First-principles data

At the hybrid DFT (HSE06) level, Li<sub>2</sub>RbSb<sub>2</sub>Sc (No. 164) shows a computed band gap of 0.96 eV.
According to hybrid DFT (HSE06), lindgrenite (Cu<sub>3</sub>H<sub>2</sub>Mo<sub>2</sub>O<sub>10</sub>) has a computed band gap of 3.73 eV.
According to r2SCAN+rVV10, KNiPS4 (P42/mnm) has a computed band gap of 1.20 eV.
According to DFT (r2SCAN), Eu<sub>3</sub>Ga<sub>2</sub>P<sub>4</sub> (No. 15) has a computed band gap of 0.00 eV.
At the hybrid DFT (HSE06) level, AgBr<sub>6</sub>NpRb (No. 163) shows a computed band gap of 2.37 eV.
According to hybrid DFT (HSE06), Bi<sub>2</sub>Cu<sub>4</sub>S<sub>5</sub> (No. 166) has a computed band gap of 0.00 eV.
According to hybrid DFT (HSE06), AgCs<sub>2</sub>F<sub>7</sub>Mg<sub>2</sub> (No. 139) has a computed band gap of 5.50 eV.
In experiments on PdSe6Ta2 (C2/m), the band gap is 0 eV (a metal, no gap). According to hybrid DFT (HSE06), PdSe<sub>6</sub>Ta<sub>2</sub> (No. 12) has a computed band gap of 0.00 eV.